Simulation summary

Compound  measured  Theory  Elastic shear modulus [GPa]  Young's modulus E [GPa]  Lateral contraction ratio ν  Mass per unit volume [g/cm3]  Modulus of hydrostatic compression [GPa]  Universal elastic anisotropy (AU)
rock-salt RbH  density = 2.59 g/cm³ (rock-salt), bulk modulus = 10 GPa (powder, high-pressure X-ray diffraction)  r2SCAN+rVV10  9.0  21.8  0.22  2.73  12.8  0.64